First-principles data

* orthorhombic TiVSi4 (F222): SevenNet-0 (machine-learned potential) enthalpy of formation -0.53 eV atom⁻¹
* tetragonal SrHfO3: GGA-PBEsol enthalpy of formation -3.51 eV atom⁻¹ [experimental value: SrHfO3 (Pnma): formation enthalpy = -1784 kJ/mol, or -3.697 eV/atom (298 K, Kubaschewski's thermochemical tables)]
* In4Si3GeO14 (R-3m): GGA-PBE enthalpy of formation -1.97 eV atom⁻¹
* triclinic HfTiW2O8 (P1): r²SCAN enthalpy of formation -2.67 eV atom⁻¹